Calculated properties

vdW-DF-cx predicts that La2O2Se (space group P-3m1) has a volume of 20.3 Å³ per atom. When La2O2Se (P-3m1) is measured, the volume is 20.44 Å³/atom (diffraction).
r2SCAN+rVV10 gives Na2CdSe2 (space group P3m1) a volume of 24.6 Å³ per atom.
DFT-r2SCAN predicts that CsBa2Nb4N8 (space group #139) has a volume of 18.1 Å³ per atom.
r2SCAN+rVV10 gives SrRuH8 (space group #11) a volume of 8.8 Å³ per atom.